rock salt zirconium mononitride [No. 225] was studied in PBEsol (remark: without LO-TO splitting), where its highest zone-center phonon frequency equals 501 cm-1. rock salt rubidium iodide was studied in PBEsol (remark: without LO-TO splitting), where its highest zone-center phonon frequency equals 74 cm-1. As measured, RbI (Fm-3m) has a highest zone-centre phonon of 76 cm⁻¹ (film, far-infrared transmission). Within PBEsol, rock-salt HfN [Fm-3m] (at 6 GPa) (remark: without LO-TO splitting) is found to have a highest zone-center phonon frequency of 531 cm-1. Within r²SCAN, NiRuAl2 [No. 123] (remark: without LO-TO splitting) is found to have a highest zone-center phonon frequency of 391 cm-1.